Calculated properties

crystal; space group; system; method; remark; result; observed
CrCo3; Pmmm, no. 47; -; PBEsol+SOC; -; "density of states within about 0.2 eV of the Fermi level 1.339 states/eV per atom; largest spin moment on one atom 1.167 μB; largest orbital moment on one atom, in size 0.054 μB"; -
BaRhO6Cl; P312, no. 149; -; PBEsol; -; bulk modulus 98 GPa; -
KBaP; F-43m; -; HSE06+BSE; -; median energy of the optical transitions 3.562 eV; -
LaIrH6; R-3m, no. 166; -; r²SCAN; -; "elastic constant C33 121.5 GPa; elastic constant C44 39.36 GPa; highest zone-centre vibration of the computed cell 2158 cm⁻¹; Poisson's ratio (Hill average) 0.241; longitudinal speed of sound in a polycrystal 4.260 km/s; transverse speed of sound in a polycrystal 2.490 km/s"; -
V3WCN2; Imm2, no. 44; (010) plane strained biaxially by +2.4%; r²SCAN; doubtful; energy relative to the unstrained cell 24.53 meV/atom; -
Pd2PtSn4; C2/m, no. 12; using the Pd2NiSn4 cell parameters; WC; -; density of states within about 0.2 eV of the Fermi level 0.355 states/eV per atom; -
W5Se8Te2; P3m1; -; rMS-RPBEl; doubtful: it includes the strain energy of another functional's geometry; formation energy -0.1 eV/atom; -
BaSrZrTaO6; I-4m2, no. 119; -; HISS+SOC; -; density of states within about 0.4 eV of the Fermi level 0.177 states/eV per atom; -
CeNi; R-3m, no. 166; -; OFR2; -; formation energy 0.2 eV/atom; CeNi (CrB type, Cmcm): formation enthalpy -60.6 kJ/mol, or -0.314 eV/atom
ordered LaIn0.25Ga0.75O3; P-1, no. 2; -; HSE06; -; "density 7.180 g/cm³; mean distance to the nearest neighbour 2.069 Å; lattice constant a 5.560 Å; lattice constant b 5.628 Å; lattice constant c 7.920 Å; mean distance from the In site to its 6 nearest neighbours 2.130 Å"; -
CoPdAu2In; P3m1; -; PBEsol; -; "density of states within about 0.4 eV of the Fermi level 0.937 states/eV per atom; largest spin moment on one atom 1.873 μB"; -
MgLaZn2In; C2, no. 5; -; MACE-MPA-0 (machine-learned potential); -; "shear modulus (Hill average) 32.30 GPa; Young's modulus (Hill average) 81.82 GPa; highest zone-centre vibration of the computed cell 241.3 cm⁻¹; energy relative to the I-4m2 order 16.79 meV/atom; Poisson's ratio (Hill average) 0.267; longitudinal speed of sound in a polycrystal 4.146 km/s"; -
beta-PbO; Pbcm, no. 57; +1% uniaxial strain parallel to [010]; DD-RSH-CAM; -; calculated band gap 3.3 eV; unstrained PbO (massicot, Pbcm): band gap 2.8 eV
Pd3Au2Ga2; C2/m, no. 12; -3% uniaxial strain parallel to [001]; PET-OMAD-S (machine-learned potential); doubtful: the cells may differ in a second way, such as a distortion that only some of them made, so their differences needn't come from the stated change; "energy relative to the unstrained cell 2.947 meV/atom; uniaxial stress, positive in tension -1.082 GPa"; -
Li2GeF6; P321, no. 150; -; HISS; doubtful; hole mass (harmonic mean over directions) 5.005 m_e; -
MnPt4Cu3; Pmmm; -; HSE06; -; magnetic moment 0.6 μB/atom; -
Ti8NiHg3; P4/mmm; -; PET-OMat-S (machine-learned potential); -; bulk modulus 107 GPa; -
Ag4Au5Pd; P2/m, no. 10; -; r2SCAN+rVV10; -; density of states within about 0.2 eV of the Fermi level 0.290 states/eV per atom; -
Cs4RbAgO2Se; P4/mmm, no. 123; -; HSE06; -; volume 37 Å³/atom; -
C8H4N2S2; P21/c; at 6 GPa; r2SCAN+rVV10; -; volume 9 Å³/atom; C8H4N2S2 (P21/c) at ambient pressure: volume 11.69 Å³/atom (153 K, diffraction)
CO2-III; Cmce; -; DD-r2SCANH; -; calculated band gap 11.9 eV; -
MoP2; Cmc21, no. 36; -0.75% uniaxial strain parallel to [100]; PBEsol; -; "density of states within about 0.2 eV of the Fermi level 0.161 states/eV per atom; energy relative to the unstrained cell 0.728 meV/atom; uniaxial stress, positive in tension -2.172 GPa"; -
GaAlBSb3; Cm; -; AK13; -; electron effective mass 0.24 m_e; -
Ba2IrRhSb2F2; P-4m2, no. 115; -; r²SCAN; -; volume 23 Å³/atom; -